{"formula": "Ti2LuNaO6", "sg": "Amm2", "xc": "WC", "hole mass (harmonic mean over directions) [m_e]": 1.436}
{"formula": "SnWSe4", "sg": "Pmn21", "xc": "r2SCAN+rVV10", "calculated band gap [eV]": 0.00}
{"formula": "BN", "sg": "Fmm2", "measured": "BN (F-43m): volume 5.91 Å³/atom (diffraction)", "xc": "DFT (LDA)", "volume [Å³ per atom]": 8.8}
{"formula": "WS2", "sg": "P63/mmc", "case": "(0001) plane strained biaxially by +2.4%", "measured": "unstrained WS2 (2H, P63/mmc): band gap 1.35 eV (single crystal, 300 K, indirect, optical absorption)", "xc": "PBE0@PBE", "calculated band gap [eV]": 1.92}
{"formula": "ordered Sn0.875Ge0.125O", "sg": "Cm", "xc": "rSCAN", "mean electron effective mass [electron masses]": 0.34}
{"formula": "HfTe5", "case": "free-standing 2D crystal, -1.5% in-plane biaxial strain", "xc": "PET-MAD-S 1.6 (machine-learned potential)", "energy relative to the unstrained cell [meV/atom]": 3.940, "mean in-plane stress, positive in tension [N/m]": -0.922}
{"formula": "InPd2", "sg": "P63/mmc", "xc": "DFT (r2SCAN)", "density of states within about 0.2 eV of the Fermi level [states/eV per atom]": 0.341}
{"formula": "Zn3Be2S3Se2", "sg": "R3m", "case": "(0001) plane strained biaxially by -2.25%", "xc": "PET-OMAD-S (machine-learned potential)", "energy relative to the unstrained cell [meV/atom]": 9.338, "mean in-plane stress, positive in tension [GPa]": -3.744}
{"formula": "CdSiN2", "sg": "P3m1", "case": "using the ZnSiN2 cell parameters", "xc": "DFT-PBE", "lowest optical phonon at the zone centre (negative if imaginary) [cm⁻¹]": 59.60}
{"formula": "GaRb3P2", "sg": "C2/c", "case": "using the K3GaP2 cell parameters", "xc": "PBE0@PBE", "calculated band gap [eV]": 2.51}
{"formula": "Pd3Fe2Mn", "sg": "Pmmm", "case": "using the MnFe2Ni3 cell parameters", "xc": "DFT (r2SCAN)", "net magnetic moment [μB per atom]": 1.66}
{"formula": "Hg3CdS2Se2", "sg": "P3m1", "case": "P = 8 GPa", "xc": "DFT-PBE", "lattice constant a [Å]": 4.140, "lattice constant c [Å]": 13.54, "density [g/cm³]": 7.733, "mean distance to the nearest neighbour [Å]": 2.521, "mean distance from the Hg site to its 4 nearest neighbours [Å]": 2.539}
{"formula": "CaCl2", "case": "sheet, +3% uniaxial strain in its plane, at right angles to a shortest lattice vector", "xc": "DFT (LDA)", "remark": "doubtful", "hole mass (harmonic mean over directions) [m_e]": 3.082}
{"formula": "SnNa2CSiO7", "sg": "P21/m", "xc": "DFT-PBEsol", "volume [Å³ per atom]": 13.3}
{"formula": "In2Ag2SeTe3", "sg": "Pm", "case": "Pm-type order, 50% pairs of dissimilar atoms", "xc": "PBE+D3(BJ)", "density of states within about 0.4 eV of the Fermi level [states/eV per atom]": 0.195}
{"formula": "cubic WCdSr2O6", "xc": "DFT (LDA)", "calculated band gap [eV]": 2.95}
{"formula": "ordered AlP0.8As0.2", "sg": "I-4", "xc": "PBE+D3(BJ)", "volume [Å³ per atom]": 20.7}
{"formula": "Cr3NbTa4C4", "sg": "Pm", "case": "+5.4% [001]/[010] shear strain", "xc": "DFT-PBEsol", "density of states within about 0.4 eV of the Fermi level [states/eV per atom]": 0.551, "energy relative to the unstrained cell [meV/atom]": 18.79, "shear stress [GPa]": 9.144}
{"formula": "TiTa2C3", "sg": "P-3m1", "case": "(11-20) plane strained biaxially by -0.75%", "xc": "SevenNet-l3i5 (machine-learned potential)", "volume [Å³ per atom]": 10.8}
{"formula": "Ga2SiTe", "sg": "P3m1", "case": "(0001) plane strained biaxially by +2%", "xc": "PBE+D4", "remark": "without LO-TO splitting", "highest zone-center phonon frequency [cm⁻¹]": 352}
{"formula": "NbBiPb2O6", "sg": "Amm2", "case": "(010) plane strained biaxially by -1%", "xc": "DFT (r2SCAN)", "lattice constant a [Å]": 7.956, "lattice constant b [Å]": 6.461, "lattice constant c [Å]": 6.541, "density [g/cm³]": 8.023, "mean distance to the nearest neighbour [Å]": 2.067, "shortest distance from Nb to its first shell of neighbours [Å]": 1.824}
{"formula": "In3Ni2", "sg": "P-3m1", "case": "(11-20)-plane biaxial strain: +1.5%, cell clamped out of plane", "xc": "WC", "density of states within about 0.2 eV of the Fermi level [states/eV per atom]": 0.336}
{"formula": "ordered InP0.4As0.6", "sg": "R3m", "case": "(11-20) plane strained biaxially by -1.5%", "xc": "DFT-PBEsol", "energy relative to the unstrained cell [meV/atom]": 4.384, "mean in-plane stress, positive in tension [GPa]": -1.735}
{"formula": "paraelectric LiNbO3", "sg": "R-3c", "case": "+2% uniaxial strain along [1-100]", "measured": "unstrained LiNbO3 (R-3c): a = 5.138, c = 13.499 Å (diffraction); unstrained LiNbO3 (R3c): density 4700 kg/m³ (single crystal, trigonal 3m)", "xc": "DFT-PBEsol", "lattice constant a [Å]": 5.257, "lattice constant c [Å]": 13.55, "density [g/cm³]": 4.595, "mean distance to the nearest neighbour [Å]": 1.980, "shortest distance from Nb to its first shell of neighbours [Å]": 1.975, "longest distance from Nb to its first shell of neighbours [Å]": 1.988}